hafnium orthosilicate(010) surface [Cmmm, #65], 9.7-Å-thick slab / LDA (remark: doubtful) / calculated VBM–CBM gap: 0.97 eV; vs lab value: bulk HfSiO4 (amorphous): band gap = 6.0 eV
ZrTe2O8 [P-3m1, #164] / HSE06 / calculated VBM–CBM gap: 4.36 eV
Ni2Au3Al3 [P4mm], (110) surface, 11.5 Å film / r2SCAN / calculated VBM–CBM gap: 0.00 eV
CaWO4 [I41/a] / PBEsol / calculated VBM–CBM gap: 4.08 eV
LaSO(110) surface [Cmce, #64], 10.7-Å-thick slab / HSE06@PBE / calculated VBM–CBM gap: 2.90 eV; vs lab value: bulk LaSO (Cmce): band gap = 2.56 eV (powder, diffuse reflectance)
zinc-blende MgSe [F-43m], (110) surface, 12.6 Å film / HSE06@PBE / calculated VBM–CBM gap: 3.69 eV; vs lab value: bulk MgSe (zincblende, F-43m): band gap = 4.0 eV
Ta2AsP, (11-20)-oriented film, ≈10 Å thick, As → Sb substitution at the outermost As sites / PBEsol (remark: doubtful: the gap is so narrow that the bands may be crossed or inverted) / calculated VBM–CBM gap: 0.06 eV
In6Se5S [Cm, #8] / rev-vdW-DF2 / calculated VBM–CBM gap: 0.21 eV
aluminium nitride / PBE+D3(BJ) / calculated VBM–CBM gap: 4.04 eV; vs lab value: band gap = 6.1 eV
carborundum [P-6m2, #187] / HSE06@PBE / calculated VBM–CBM gap: 2.61 eV; vs lab value: SiC (6H, P63mc): band gap = 3.0 eV (UV-Vis-NIR transmission)
ferroelectric LiNbO3 [R3c], (11-20) surface, 7.8 Å film / PBE / calculated VBM–CBM gap: 3.05 eV; vs lab value: bulk LiNbO3 (R3c): band gap = 4.0 eV (approximate)
epsilon-Ag3Sn(001) surface, 15.8-Å-thick slab / optB88-vdW / calculated VBM–CBM gap: 0.00 eV; vs lab value: bulk Ag3Sn (Pmmn): band gap = 0 eV (a metal, no gap)
NbVAsP [Imm2], (100) surface, 8.3 Å film / PBE / calculated VBM–CBM gap: 0.00 eV
α-SnO [P4/nmm], sheet, 1 layer / r²SCAN+rVV10 / calculated VBM–CBM gap: 3.39 eV; vs lab value: SnO (P4/nmm): optical gap = 4.2 eV (nanostructure, 1 layer, electron energy-loss onset)
MoIr(11-20) surface [P-6m2, #187], 8.3-Å-thick slab / PBEsol / calculated VBM–CBM gap: 0.00 eV; vs lab value: bulk MoIr (Pmma): band gap = 0 eV (a metal, no gap)
Mg2AlB6 [Cmmm, #65] / r2SCAN / calculated VBM–CBM gap: 0.00 eV
SnSi2Ge3 [Cmc2_1, #36] / PW91 (remark: doubtful: the gap is so narrow that the bands may be crossed or inverted) / calculated VBM–CBM gap: 0.11 eV
rhombohedral tungsten disulphide, two-dimensional (2D) nanosheet, number of layers: 2 / HSE06@PBE / calculated VBM–CBM gap: 1.99 eV; vs lab value: WS2 (R3m): optical gap = 2.02 eV (film, 1 layer, photoluminescence band centre)
Na3Li3Sb2(11-20) surface [P3m1, #156], 5.1-Å-thick slab / HSE06@PBE (remark: doubtful: the k-mesh, or the interpolation on it, may be too coarse) / calculated VBM–CBM gap: 0.95 eV
InGaSe2 [Cm, #8] / HSE06@PBE / calculated VBM–CBM gap: 1.01 eV
AlBNP(11-20) surface [P3m1, #156], 6.3-Å-thick slab / HSE06@PBE / calculated VBM–CBM gap: 2.72 eV
zinc(II) oxide(10-10) surface, 11.4-Å-thick slab / PBE / calculated VBM–CBM gap: 0.91 eV; vs lab value: bulk ZnO (adamantine, P63mc): band gap = 3.3 eV (300 K)
SnSiO4 [Pc], (010) surface, 16.0 Å film / HSE06@PBE / calculated VBM–CBM gap: 4.49 eV
In3GaTe2SeS [Cm, #8] / r²SCAN+D3(BJ) / calculated VBM–CBM gap: 0.79 eV
YScGa2N4 [C2/m, #12] / rev-vdW-DF2 / calculated VBM–CBM gap: 1.34 eV
InGaAl2N4 [I-4, #82] / PBE / calculated VBM–CBM gap: 1.95 eV
LaThIr6B4 [P6/mmm, #191] / r2SCAN / calculated VBM–CBM gap: 0.00 eV
GeSiN2O(010) surface [Cm, #8], 9.0-Å-thick slab / PBE+D3(BJ) / calculated VBM–CBM gap: 1.70 eV
Ge3Sn3N8 [P-6] / rev-vdW-DF2 / calculated VBM–CBM gap: 0.58 eV
VReSi4, (100)-oriented film, ~8 Å slab cut parallel to {001} of the tetragonal parent structure, with Ga occupying the outermost Si sites / vdW-DF-cx / calculated VBM–CBM gap: 0.00 eV
WSSe [Cm] / PBE+D3(BJ) / calculated VBM–CBM gap: 0.82 eV; vs lab value: WSSe (P3m1): optical gap = 1.89 eV (film, 1 layer, 4 K, reflectance contrast and photoluminescence)
Mg2SnSiN4 [I-4] / HSE06 / calculated VBM–CBM gap: 3.40 eV